DFT results

Task: estimate the PBEsol result for CuPt-ordered GaAs0.5Sb0.5 (space group R3m, rhombohedral).
Answer: elastic stiffness coefficient c33 120.7 GPa, elastic stiffness coefficient c44 31.29 GPa, νH 0.252, calculated Vickers hardness (empirical relation) 5.244 GPa, polycrystalline longitudinal sound velocity 4.386 km/s and transverse sound velocity vt of the polycrystalline aggregate 2.527 km/s

Task: estimate the HSE06 result for spinel CdIn2O4 (space group Fd-3m, cubic) (+2.4% biaxial strain in the (111) plane).
Answer: lattice parameter a 9.277 Å, density ρ 6.765 g/cm^3, ⟨dNN⟩ 2.197 Å, minimum first-shell distance around Cd 2.202 Å, longest Cd bond length in the first coordination shell 2.237 Å and lattice strain Δd/d0 of the (111) planes -2.022 %
In the lab, unstrained CdIn2O4 (spinel, Fd-3m) shows a = 9.115 Å and a density of 6.92 g/cm³ (powder).

Task: estimate the HSE06 result for AlCdLiS3 (space group Cm, monoclinic).
Answer: average Li-site bond length (4 nearest neighbors) 2.422 Å

Q: What does r²SCAN give for As6C6Mn2Ru (space group P-31m, trigonal)?
A: The density ρ is 3.686 g/cm^3, the ⟨dNN⟩ is 1.869 Å, the lattice parameter a is 7.431 Å, the c-axis length is 6.901 Å and the average distance from the As site to its first coordination shell is 1.718 Å.

Q: What does PBEsol give for Cu2In2STe2Se (space group P1)?
A: The transverse sound velocity vt of the polycrystalline aggregate is 1.961 km/s and the θD from elastic constants is 221.8 K.

Q: What does LDA give for ordered Sc0.625Al0.375N (space group P4mm, tetragonal) (remark: doubtful: it includes the strain energy of another functional's geometry)?
A: The formation energy from the elements is -2.02 eV atom⁻¹.

Q: What does LDA give for ordered LaRu2Si0.5Ge1.5N (space group Amm2, orthorhombic) (remark: doubtful: it includes the strain energy of another functional's geometry)?
A: The excess enthalpy over a mechanical mixture of I4/mmm LaRu2Si2N and I4/mmm LaRu2Ge2N is 1.346 meV atom⁻¹.

Task: estimate the PBEsol result for Ca2S2Te2Th (space group Cmmm, orthorhombic).
Answer: harmonic mean of the directional hole effective masses 0.341 m_e, Voigt–Reuss–Hill shear modulus 18.97 GPa, E_VRH 48.91 GPa, highest Γ-point phonon frequency of the simulation cell 252.1 1/cm, excess enthalpy over a mechanical mixture of Cmmm Ca2ThTe4 and Cmmm Ca2ThS4 37.96 meV atom⁻¹ and νH 0.289

Q: What does PBEsol give for Ti6Ru2ZnCd3 (space group I4mm)?
A: The polycrystalline longitudinal sound velocity is 5.200 km/s, the transverse sound velocity vt of the polycrystalline aggregate is 2.625 km/s and the θD from elastic constants is 346.1 K.

Q: What does LDA+U give for O8V2W (space group Cm, monoclinic)?
A: The calculated bandgap is 1.57 eV.

Task: estimate the r²SCAN result for SnGeSi4 (space group Imm2) (at 1 GPa).
Answer: lowest zone-centre optic mode frequency (negative when imaginary) 80.71 1/cm, κl,avg (300 K) 55.86 W/m·K and lattice thermal conductivity (κxx + κyy + κzz)/3 at 300 K with one isotope per element 63.94 W/m·K

Q: What does HSE06 give for Lu4Te3S3 (space group Pm)?
A: The Te–neighbour distance averaged over the 3 closest atoms is 2.984 Å and the S–neighbour distance averaged over the 3 closest atoms is 2.688 Å.

Q: What does HSE06 give for AsNbP2Ta2 (space group Amm2, orthorhombic) (-3% uniaxial strain along [001])?
A: The calculated bandgap is 0.00 eV.

Task: estimate the PBEsol result for Au2Cd2La (space group I4/mmm, tetragonal).
Answer: electron-phonon resistivity at 300 K 14.9 μΩ-cm

Q: What does r²SCAN give for BeTe (space group P4_2/mnm, tetragonal) (at 4 GPa)?
A: The lattice parameter a is 6.722 Å, the c-axis length is 3.953 Å, the density ρ is 5.080 g/cm^3, the ⟨dNN⟩ is 2.379 Å, the minimum first-shell distance around Te is 2.379 Å and the longest Te bond length in the first coordination shell is 2.430 Å.
Experimentally, BeTe (zincblende, F-43m) at ambient pressure has a density of 5.09 g/cm³ (calculated (X-ray) density).

Q: What does SCAN+rVV10 give for Sc3CoAl3Ge2 (space group P-62m) (+1% biaxial strain in the (10-10) plane)?
A: The calculated bandgap is 0.00 eV.

Task: estimate the PBEsol result for Al3As3B5P5 (space group P3m1, trigonal).
Answer: formation energy from the elements -0.12 eV atom⁻¹

Task: estimate the SevenNet-l3i5 (machine-learned potential) result for InIr3Mg2Ru3Sn3 (space group Imm2, orthorhombic).
Answer: atomic volume 16.4 A^3/atom

Task: estimate the r²SCAN result for MgN2Si (space group R3m, rhombohedral).
Answer: lowest zone-centre optic mode frequency (negative when imaginary) 214.9 1/cm, κl,avg (300 K) 65.79 W/m·K, lattice thermal conductivity κ⊥ (normal to c) at 300 K 75.94 W/m·K, lattice contribution to the c-axis thermal conductivity at 300 K 45.49 W/m·K and lattice thermal conductivity (κxx + κyy + κzz)/3 at 300 K with one isotope per element 70.66 W/m·K
As measured, MgN2Si (Pna21) has a thermal conductivity of 23 W/(m K) (ceramic, 300 K) and a thermal conductivity of 23 W/(m K) (polycrystal, 300 K).

Q: What does r²SCAN give for AgCu2Hf3 (space group P4/mmm, tetragonal)?
A: The ρλ figure of merit for c-axis transport is 22.87 10⁻¹⁶ Ω m².

Task: estimate the PBEsol result for AlGaMgSSe2Te (space group P1, triclinic).
Answer: electron effective mass m* 0.23 m_e

Q: What does r²SCAN give for HfNbCr4 (space group F-43m) (remark: without LO-TO splitting)?
A: The ω_max(Γ) is 388 1/cm.

Task: estimate the PBEsol+SOC result for Au6MoZn (space group P4/mmm, tetragonal) (remark: doubtful: a missing or small moment may come from starting with too little spin, or none).
Answer: magnetic moment 0.00 μB/atom

Task: estimate the vdW-DF3-opt2 result for SrMgO2 (space group P3121).
Answer: atomic volume 15.4 A^3/atom